First-principles data

We ran LDA on tetragonal SrC2 in I4/mmm and found that its energy of formation is 0.1 eV per atom. In experiments on it, the formation enthalpy is -84.5 kJ/mol, or -0.292 eV/atom (tetragonal, 298 K).
We ran HSE06 on Cu2O(SO4) in C2/m and found that its energy of formation is -1.1 eV per atom. When Cu2O(SO4) (C2/m) is measured, the formation enthalpy is -223.8 kcal/mol (single crystal, 298 K).
When NaMnF3 in Pnma is calculated with PBE, the energy of formation is -2.5 eV per atom.
When foordite (SnNb2O6) is calculated with revPBE+D3, the energy of formation is -2.3 eV per atom.
We ran RPBE on BaHo2ZnO5 in Pnma and found that its energy of formation is -2.7 eV per atom.
We ran HSE06+D3 on B2 HfRh and found that its energy of formation is -1.0 eV per atom. Measurements on HfRh (Pm-3m) find a formation enthalpy of -192 kJ/mol (give or take 0.023).
We ran BLYP on Na2Ti2As2O in I4/mmm and found that its energy of formation is -1.3 eV per atom.
We ran HSE06 on BeI2 in I41/acd (remark: it relaxed far from the starting structure) and found that its energy of formation is -0.7 eV per atom. Measurements on BeI2 (phase not stated) find a formation enthalpy of -192.46 kJ/mol.
When D024 TiNi3 is calculated with r2SCAN, the energy of formation is -0.5 eV per atom. When TiNi3 (P63/mmc) is measured, the formation enthalpy is -33.5 kcal/mol (hexagonal, 298 K).
When L12 FePd3 is calculated with optB88-vdW, the energy of formation is -0.1 eV per atom. In the lab, it shows a formation enthalpy of -63.99 kJ/mol (high-temperature direct synthesis calorimetry).
When tetragonal CsPb2Br5 is calculated with optB88-vdW, the energy of formation is -1.2 eV per atom.
When Cs3Sb2Br9 in P-3m1 is calculated with PBEsol, the energy of formation is -1.2 eV per atom.
We ran revPBE+D3 on chalcopyrite ZnSiP2 and found that its energy of formation is -0.3 eV per atom. Experimentally, it has a formation enthalpy of -123.9 kJ/mol.
When TiCl4 in P2_1/c is calculated with HSE06 (remark: it relaxed far from the starting structure), the energy of formation is -1.7 eV per atom.
When BaCu2GeS4 in P3121 is calculated with LDA, the energy of formation is -0.9 eV per atom.
We ran vdW-DF3-opt2 on HgSb4S8 in C2/c and found that its energy of formation is -0.3 eV per atom.
We ran HSE06 on HgIn2Te4 in I-42m and found that its energy of formation is -0.4 eV per atom.
When Tl2BiP2S7 in C2/c is calculated with PBEsol, the energy of formation is -0.4 eV per atom.
When TlHgCl3 in Pnma is calculated with BEEF-vdW, the energy of formation is -0.9 eV per atom.
When beta-FeB is calculated with MACE-MPA-0 (a learned potential that was trained on PBE), at its own relaxed structure and not DFT's, the energy of formation is -0.4 eV per atom. As measured, it has a formation enthalpy of -70 kJ/mol (approximate value).
When α-Zn2SiO4 is calculated with optB86b-vdW, the energy of formation is -2.1 eV per atom. Experiment gives it a formation enthalpy of -1644 kJ/mol.
When ICl in P2_1/c is calculated with BEEF-vdW, with its ensemble's spread, the energy of formation is -0.2 eV per atom. Experiment gives it a formation enthalpy of -8.44 kcal/mol (α, 298 K).
We ran PBEsol on monoclinic WO2 in P21/c and found that its energy of formation is -2.0 eV per atom. Experimentally, it has a formation enthalpy of -589.5 kJ/mol, or -2.037 eV/atom (298.15 K).
When K2ReH9 in P-62m is calculated with r2SCAN, the energy of formation is -0.3 eV per atom.
We ran HSE06 on antifluorite Mg2Ge in Fm-3m and found that its energy of formation is -0.3 eV per atom. In the lab, it shows a formation enthalpy of -120 kJ/mol (most negative of the published measurements).
When Hg7InS6Cl5 in P-1 is calculated with PBE, the energy of formation is -0.5 eV per atom.
When Y5Sn3 in P6_3/mcm is calculated with MACE-MPA-0 (a learned potential that was trained on PBE), at its own relaxed structure and not DFT's, the energy of formation is -0.8 eV per atom. As measured, it has a formation enthalpy of -582.4 kJ/mol (calorimetry).
When MnB4 in P2_1/c is calculated with r2SCAN, the energy of formation is -0.2 eV per atom.
We ran PBEsol on Mg10Si3O14(OH)4 in Pnn2 and found that its energy of formation is -2.6 eV per atom. In experiments on Mg10Si3O14(OH)4 (superhydrous B, Pnnm), the formation enthalpy is -9328 kJ/mol (298 K, drop-solution calorimetry).
We ran PBEsol on Bi2Fe4O9 in Pbam and found that its energy of formation is -1.3 eV per atom.
When D019 YAl3 in P63/mmc is calculated with BLYP, the energy of formation is -0.5 eV per atom. In the lab, it shows a formation enthalpy of -185.6 kJ/mol (Calvet calorimetry).
We ran PBE on RhGe in Pnma and found that its energy of formation is -0.5 eV per atom. When it is measured, the formation enthalpy is -113.8 kJ/mol (direct synthesis calorimetry).